DFT results

compound	symmetry	system	theory	remark	harmonic mean of the directional hole effective masses [m_e]	measured
2H-WSe2	-	-	GGA-PBEsol	-	0.887	WSe2 (1H monolayer, P63/mmc): hole mass 0.4 m_e (monolayer, doped, scanning SET compressibility)
tetragonal K2LiScBr6	I4/m	-	GGA-PBEsol	doubtful	1.586	-
Sc3Ga2Al3P8	Cmm2	+1.6% biaxial strain in the (001) plane, other dimensions held	TPSS	-	1.495	-
triclinic Nb2O5	P-1	pressurized to 12 GPa	LDA	-	1.016	-
rhombohedral C4Cl3CoO4Ge	R3	pressurized to 0.5 GPa	rVV10	doubtful	7.126	-
rhombohedral GaAl3P3Bi	R3m	-	TPSS	doubtful: the gap is so narrow that the bands may be inverted	0.242	-
hexagonal BaPb3O4	P-62c	-	TASK	-	1.109	-
trigonal ordered Mg0.5Zn1.5PbTe3	P3m1	lattice parameters set to MgHg2Zn3Te6 values	HLE16	-	0.613	-